Compound & Space group & System & Theory & Volume [Å³ per atom] & expt. \\
\hline
cubic La$_{3}$ZnO & Pm$\bar{3}$m & - & r2SCAN+rVV10 & 25.0 & - \\
Ag2HgSiTe2Se2 & P1 & no spin & HSEsol & 27.7 & - \\
orthorhombic NaInP$_{2}$Se$_{6}$ & Fdd2 & - & DFT-r2SCAN & 28.9 & - \\
4H-ZnS & P6$_{3}$mc & - & DFT-r2SCAN & 19.6 & volume = 19.81 Å³/atom (4-layer polytype, diffraction) \\
trigonal Lu$_{2}$HgO$_{4}$ & P$\bar{3}$m1 & - & DFT-r2SCAN & 15.0 & - \\
Al2CS & I-42d & - & r2SCAN+rVV10 & 15.1 & - \\
YCuIn2 & I4/mmm & - & DFT-PBEsol & 20.7 & - \\
tetragonal La$_{16}$Ni$_{8}$O$_{33}$ & I$\bar{4}$ & - & DFT-r2SCAN & 13.3 & - \\
tetragonal Mg$_{2}$Cd$_{3}$Se$_{5}$ & I$\bar{4}$m2 & - & r2SCAN+rVV10 & 27.4 & - \\
PbZr3O4F6 & Fm-3m & - & DFT-r2SCAN & 11.7 & - \\
tetragonal Pr$_{9}$Ga$_{4}$ & I4/m & - & DFT-r2SCAN & 29.9 & - \\
rhombohedral Ga$_{3}$O$_{3}$(PO$_{4}$) & R3m & - & r2SCANh & 11.0 & volume = 10.98 Å³/atom (293 K, diffraction) \\